First-principles data

Crystal & Space group & observed & Theory & Remark & Pugh ratio (K/G) & vl [km/s] & Shear-wave speed cs [km/s] & Average sound speed v_avg [km/s] & Debye temperature (ΘD) [K] & Amorphous limit of the lattice thermal conductivity [W/m·K] \\
\hline
TeO2 & Ima2 & TeO2 (P41212): transverse speed of sound = 0.617 km/s (slow shear wave); TeO2 (P43212): mean speed of sound = 1.907 km/s (single crystal, 303 K); TeO2 (tetragonal, P41212): longitudinal speed of sound = 3.472 km/s (293 K, Hill average from single-crystal constants, ultrasonic pulse), Debye temperature = 232 K (single crystal, calorimetric, low-temperature limit, from heat capacity at 0.06-0.28 K, relaxation calorimetry) & r2SCAN meta-GGA & - & 1.42 & 3.55 & 2.14 & 2.37 & 275 & 0.66 \\
MgPtSn2 & Cmcm & - & r2SCAN meta-GGA & metallic, and in good metals electrons carry most of the heat & 5.21 & 3.53 & 1.38 & 1.57 & 168 & 0.45 \\
AlCuPtTi & F-43m & - & r2SCAN meta-GGA & metallic, and in good metals electrons carry most of the heat & 3.88 & 4.99 & 2.19 & 2.47 & 303 & 0.89 \\
Rh3RuV2 & P2/m & - & r2SCAN meta-GGA & metallic, and in good metals electrons carry most of the heat & 2.05 & 6.40 & 3.48 & 3.89 & 486 & 1.3 \\
La8CoCu2 & C2/m & - & r2SCAN meta-GGA & metallic, and in good metals electrons carry most of the heat & 2.61 & 2.76 & 1.39 & 1.56 & 151 & 0.32 \\
Fe3MoTi4 & P4/mmm & - & r2SCAN meta-GGA & metallic, and in good metals electrons carry most of the heat & 2.37 & 6.63 & 3.45 & 3.86 & 483 & 1.3 \\
CdO12P4Sr & P2_1/c & - & r2SCAN meta-GGA & - & 1.78 & 5.04 & 2.86 & 3.18 & 400 & 1.1 \\
MnCu6Zn & C2/m & - & r2SCAN meta-GGA & metallic, and in good metals electrons carry most of the heat & 2.52 & 5.04 & 2.57 & 2.87 & 373 & 1.1 \\